Computed values

When a (100)-oriented surface of monoclinic gallium sesquioxide (6.1 Å thick film) is calculated with PW91, the E_vac − E_CBM is 5.08 eV. When the (100) surface of Ga2O3 (C2/m) is measured, the electron affinity is 4 eV (single crystal, (100) face, photoemission spectroscopy).

We ran GGA-PBE on a (010)-oriented surface of ditantalum pentoxide [Pmmn] (19.5 Å thick film) and found that its E_vac − E_CBM is 4.32 eV. Experimentally, Ta2O5 (phase not stated) has an electron affinity of 3.3 eV.

We ran r²SCAN on a sheet of 2H-MoTe2 [P63/mmc] (3 layers) and found that its E_vac − E_CBM is 3.95 eV. In experiments on MoTe2 (P63/mmc), the electron affinity is 4.14 eV (film, 5.6 nm, UPS valence edge combined with the Tauc gap).

When a 2D sheet of GST-124 [R3m] (layer number N = 1) is calculated with LDA (remark: doubtful), the E_vac − E_CBM is 5.03 eV.

When a (100)-oriented surface of MgPbO2 [P4/nmm] (8.0 Å thick film) is calculated with PBE+D3, the E_vac − E_CBM is 4.00 eV.

We ran HSE06 on the (11-20) surface of GaAlInP3 [P3m1] (7.9 Å film) and found that its E_vac − E_CBM is 3.88 eV.

When a 2D sheet of Ga4In2SeS5 [Cm] (2 monolayers) is calculated with PBE0@PBE (remark: doubtful), the E_vac − E_CBM is 3.58 eV.

We ran GGA-PBE on a (11-20)-oriented surface of ZrSiC2 [R3m] (6.6 Å thick film) and found that its E_vac − E_CBM is 2.87 eV.

When a (11-20)-oriented surface of Sn3SeTe2 [P-3m1] (8.9 Å thick film) is calculated with GGA-PBE, the E_vac − E_CBM is 3.94 eV.

We ran GGA-PBE on a 2D sheet of hafnium(IV) sulfide [P6_3mc] (layer number N = 1) and found that its E_vac − E_CBM is 5.25 eV.

When a (11-20)-oriented surface of AlGaAsSb [R3m] (8.5 Å thick film) is calculated with GGA-PBE, the E_vac − E_CBM is 3.98 eV.

We ran GGA-PBEsol on a (110)-oriented surface of B2 caesium chloride (17.3 Å thick film) and found that its E_vac − E_CBM is 0.93 eV.